First-principles data

HSE06 hybrid DFT predicts that Ni$_8$Pt$_4$Fe$_3$Mn (space group Pmm2) (remark: doubtful: it includes the strain energy of another functional's geometry) has a formation energy of -0.38 eV per atom.
HSEsol gives a neutral manganese monovacancy (VMn) in MnCs$_2$Se$_2$ (space group Ibam) (calculated in a cell of 30 atoms) (remark: not the ground state) a calculated widest gap near the Fermi level of 2.088 eV, a calculated gap between filled and empty levels of 0.363 eV, a net spin moment of the cell of 23 μB and a largest spin moment on one atom of 4.502 μB.
r2SCAN meta-GGA gives a neutral Sb vacancy (6-fold site) in MnSb4Se7 (space group C2/m) (36-atom cell, from the pure elements) (remark: not the ground state; doubtful) a formation energy of 1.89 eV.
r2SCAN meta-GGA gives neutral hydrogen at an interstitial site ($\mathrm{H_{i}}$) in Al$_3$Nb$_2$Hf$_4$C$_3$ (space group C2/c) (calculated in a cell of 24 atoms) a largest shift of a host atom of 0.293 Å.
DFT (PBEsol) predicts that AgAu$_3$Sr$_2$ (space group Cm) has a density of states within about 0.2 eV of the Fermi level of 0.311 states/eV per atom, a shear modulus (Hill average) of 21.72 GPa, a Young's modulus (Hill average) of 58.58 GPa, a Poisson's ratio (Hill average) of 0.349, a longitudinal speed of sound in a polycrystal of 3.039 km/s and a transverse speed of sound in a polycrystal of 1.465 km/s.
vdW-DF-cx gives a thin film exposing the (110) face of AgFeZr$_4$ (~9 Å thick, outermost Zr replaced by Ti) a density of states within about 0.2 eV of the Fermi level of 1.103 states/eV per atom.
r2SCAN meta-GGA predicts that iodine at the selenium position (ISe) (next to 4 Hg) in Zn$_5$Hg$_3$S$_5$Se$_3$ (space group P3m1) (substitution level 1/9) has a substitution energy of 0.69 eV.
r2SCAN meta-GGA gives cubic double perovskite ReZnBa$_2$O$_6$ a lattice constant a of 8.100 Å. In experiments on it, a = 8.115 Å (295 K, powder X-ray diffraction).
r2SCAN meta-GGA predicts that neutral hydrogen at an interstitial site ($\mathrm{H_{i}}$) in 2H-VSe$_2$ (calculated in a cell of 24 atoms) has a net spin moment of the cell of 7 μB and a largest spin moment on one atom of 1.103 μB.
DFT (PBEsol) gives the Co$_3$Si(101) surface (space group I4/mcm) (slab thickness = 4.0 Å) a density of states within about 0.2 eV of the Fermi level of 1.248 states/eV per atom, a spin polarisation near the Fermi level of -68.38 % and a largest spin moment on one atom of 1.414 μB.
optB88-vdW gives lithium at the copper position (LiCu) in Ga$_2$ZnCuLa (space group I$\bar{4}$m2) (substitution level 1/5) (remark: doubtful: it includes the strain energy of another functional's geometry) a substitution energy of -0.15 eV.
revTPSS gives N substituting for O in Ag5Pb2O6 (space group P-31m) (1 in 12) (remark: doubtful: it includes the strain energy of another functional's geometry) a substitution energy of 3.11 eV.
r2SCAN meta-GGA gives the In$_3$Rh$_2$La$_3$(010) surface (space group C2/m) (slab thickness = 4.8 Å) a calculated band gap of 0.00 eV.
HSE06 hybrid DFT gives the (11-20) surface of HfAuIn (space group P-6m2) (9.3 Å film) a calculated band gap of 0.00 eV.
DFT (PBEsol) gives CuScYS$_2$Te$_2$O$_{14}$ (space group P1) a volume of 12.6 Å³ per atom.
HSE06 hybrid DFT predicts that the NiBa$_2$B$_2$O$_6$(010) surface (space group C2/m) (slab thickness = 7.9 Å) has a net magnetic moment of 0.18 μB per atom.
r2SCAN+D3(BJ) predicts that a neutral sulfur self-interstitial ($\mathrm{S_{i}}$) in ReTa$_2$S$_5$Se (space group Cm) (relative to the pure elements, supercell of 36 atoms) has a formation energy of 2.13 eV.
r2SCAN+rVV10 gives Sn$_2$CuNi (space group P$\bar{3}$m1) a density of states within about 0.2 eV of the Fermi level of 0.373 states/eV per atom and a mean Fermi velocity of 8.995 10⁵ m/s.
r2SCAN meta-GGA predicts that Ta5Cu (space group C2/m) has a density of states within about 0.2 eV of the Fermi level of 0.793 states/eV per atom.
rVV10 gives IrSrO$_3$ (space group P6$_3$mc) a density of states within about 0.4 eV of the Fermi level of 0.468 states/eV per atom.
r2SCAN meta-GGA predicts that the AlZnFe$_2$(100) surface (space group I$\bar{4}$m2) (slab thickness = 3.6 Å) has a work function of 3.97 eV.
vdW-DF-cx gives HfTa2AlC2 (space group P63/mmc) a formation energy of -0.76 eV per atom.
r2SCAN meta-GGA gives a thin film exposing the (100) face of NiNbAs (slab thickness of about 9 Å) a work function of 4.92 eV.
HSE06 hybrid DFT gives germanium at the platinum position (GePt) in L12 Pt$_3$Ti (substitution level 1/24) a substitution energy of 2.45 eV.